DFT results

| compound | space group | case | measured | method | remark | calculated band gap [eV] |
|---|---|---|---|---|---|---|
| CsBa₂SnS₄Cl | P2₁/c | r2SCAN+rVV10 optimized structure | CsBa2SnS4Cl (α, monoclinic): band gap 2.6 eV | B3LYP | - | 4.1 |
| rocksalt scandium nitride | - | - | band gap 0.9 eV | r²SCAN0 | - | 1.8 |
| inverse spinel magnesium ferrite | Imma | - | - | HSEsol | - | 2.6 |
| ferruccite (sodium tetrafluoroborate) | Cmcm | - | - | HSEsol | - | 10.4 |
| La₁₀OSe₁₄ | I4₁/acd | - | - | B3LYP | - | 2.8 |
| Pb₂(VO)₃(SeO₃)₅ | Pnma | lattice parameters and atomic positions from r2SCAN+U | Pb2(VO)3(SeO3)5 (orthorhombic): band gap 3.14 eV | PBEsol with its own U and V | - | 3.6 |
| h-yttrium manganite | P6₃cm | - | optical gap 1.35 eV (powder, absorption edge) | PBEsol | - | 0.5 |
| tetragonal zinc phosphide | - | - | band gap 1.5 eV (300 K, direct) | vdW-DF2 | - | 0.5 |
| Ca2CuO3 | Immm | - | band gap 1.7 eV (electron spectroscopy) | rev-vdW-DF2 | - | 0.2 |
| CsCl-type CsBr | Pm-3m | on the r2SCAN+rVV10 structure | band gap 7.3 eV | PBE0 | - | 6.5 |
| β-Ag₈SnSe₆ | - | - | band gap 0.8 eV (powder, optical absorption) | HSE06 | it relaxed far from the starting structure | 0.7 |
| α-manganese sulfide | Fm3̄m | r2SCAN-optimized structure | - | G0W0 from HSE06 | - | 3.5 |
| Ag3CuS2 | I41/amd | on the r2SCAN structure | optical gap 1.05 eV (at room temperature, by diffuse reflectance, on a powder) | HISS | - | 1.4 |
| delta-Er2S3 | P21/m | on the r2SCAN structure | band gap 2.58 eV (monoclinic, single crystal) | HISS | 4f levels left out | 2.7 |
| α-beryllium hydride | Ibam | - | - | r²SCAN0 | - | 7.8 |
| CsInTe2 | C2/c | - | CsInTe2 (I4/mcm): band gap 2.16 eV | HSE06+D3 | it relaxed far from the starting structure | 2.4 |